TM run on BaAuLiGe2 (space group I-4m2) finished: atomic volume = 21.6 Å³/atom
DFT-PBEsol run on YAgSSe (space group P2₁, No. 4), at 8 GPa finished: atomic volume = 19.9 Å³/atom
DFT (r2SCAN) run on Nb3CoNi2Si3 (space group P3m1), -1% biaxial strain in the (0001) plane finished: atomic volume = 14.8 Å³/atom
DFT (LDA) run on ordered RbAl₀.₅Ga₀.₅S₂ (space group C2, No. 5) finished: atomic volume = 29.6 Å³/atom
PET-OMat-S (machine-learned potential) run on SrY₂S₃ (strontium yttrium sulfide) (space group Immm, No. 71) finished: atomic volume = 22.9 Å³/atom
DFT (r2SCAN) run on Zr-Cr-Mn-Co compound Zr₂CrMnCo₂ (space group Cmcm, No. 63), (100)-plane biaxial strain: +3% (remark: doubtful: it relaxed to a cell whose proportions differ from the given one's by over 8%) finished: atomic volume = 15.8 Å³/atom
SevenNet-0 (machine-learned potential) run on Cu-Fe-Ni compound CuFe₃Ni₃ (space group R3m, No. 160) finished: atomic volume = 10.9 Å³/atom
PET-OMat-S (machine-learned potential) run on D019 MoCo3 (space group P63/mmc) finished: atomic volume = 11.4 Å³/atom [expt.: volume = 11.69 Å³/atom (diffraction)]
DFT (r2SCAN) run on Nb₄CoPt₃Ge₄ (niobium cobalt platinum germanide) (space group Pm, No. 6) finished: atomic volume = 15.5 Å³/atom
PET-OMat-S (machine-learned potential) run on Na2PbI4 (space group Imma), Imma order with 46% unlike pairs finished: atomic volume = 40.7 Å³/atom
SCAN+rVV10 run on La₂MnPt₃As₄ (lanthanum manganese platinum arsenide) (space group P4̄m2, No. 115), spin polarization neglected finished: atomic volume = 18.5 Å³/atom
MACE-MPA-0 (machine-learned potential) run on Mg-Sc-Bi compound MgScBi (space group P4/nmm, No. 129) finished: atomic volume = 25.1 Å³/atom
DFT (LDA) run on LiLuCl₄ (lithium lutetium chloride) (space group I4₁/a, No. 88) finished: atomic volume = 20.3 Å³/atom
DFT-PBEsol run on W-Fe compound WFe₃ (space group P4/mmm, No. 123) finished: atomic volume = 12.1 Å³/atom
hybrid DFT (HSE06) run on Hf6PdSn (space group P3) finished: atomic volume = 21.0 Å³/atom
DFT (r2SCAN) run on Ge₃SeTe₂ (space group P3m1, No. 156) finished: atomic volume = 26.4 Å³/atom
r²SCAN+rVV10 run on Mg-Cu-In compound Mg₃Cu₂In₂ (space group R3̄m, No. 166) finished: atomic volume = 18.8 Å³/atom
PET-MAD-S 1.6+D3(BJ) (machine-learned potential) run on Zr₄N₄AtI₃ (space group Amm2, No. 38) finished: atomic volume = 24.4 Å³/atom
GAM run on B₄NP₂As (space group Pm, No. 6) finished: atomic volume = 10.6 Å³/atom
PET-OMat-S (machine-learned potential) run on ErPdAs₂ (erbium palladium arsenide) (space group P4/nmm, No. 129) (remark: not the ground state) finished: atomic volume = 19.4 Å³/atom
MACE-MPA-0 (machine-learned potential) run on TiAl2 (space group I41/amd), -0.8% biaxial strain in the (100) plane finished: atomic volume = 15.6 Å³/atom [expt.: unstrained TiAl2 (Cmmm): volume = 16.09 Å³/atom (diffraction)]
EAM (force field) run on Fe-Pd-Ni compound FePd₄Ni₄ (space group C2/m, No. 12), (100)-plane biaxial strain: -1% finished: atomic volume = 12.8 Å³/atom
SCAN run on Ta-W compound Ta₄W₅ (space group P3̄m1, No. 164) finished: atomic volume = 16.3 Å³/atom
DFT-PBEsol run on Ni₃AgSn₂Sb (nickel silver tin antimonide) (space group Cm, No. 8), at 16 GPa finished: atomic volume = 15.2 Å³/atom
DFT (r2SCAN) run on SbIn₃Se₆ (space group P2₁/m, No. 11) finished: atomic volume = 27.9 Å³/atom
hybrid DFT (HSE06) run on TiV₃In₂B₂ (titanium vanadium indium boride) (space group P3m1, No. 156) finished: atomic volume = 14.3 Å³/atom
optB88-vdW run on Y2Pt2In (space group P4/mbm) finished: atomic volume = 22.2 Å³/atom
GFN1-xTB (tight binding) run on Ge3Si4C3 (space group Cm), at 16 GPa finished: atomic volume = 13.5 Å³/atom
mBEEF run on InAsF₆ (space group R3̄, No. 148) finished: atomic volume = 15.9 Å³/atom
PET-OMat-S (machine-learned potential) run on Ti-Fe-Al compound TiFe₂Al (space group P4/mmm, No. 123), (100)-plane biaxial strain: -2.25% finished: atomic volume = 12.1 Å³/atom
DFT-PBEsol run on Al₂S₃ (aluminum sulfide) (space group Cm, No. 8) finished: atomic volume = 23.4 Å³/atom
PET-OMat-S (machine-learned potential) run on RePd6Au2 (space group C2/m), +1% biaxial strain in the (010) plane finished: atomic volume = 15.8 Å³/atom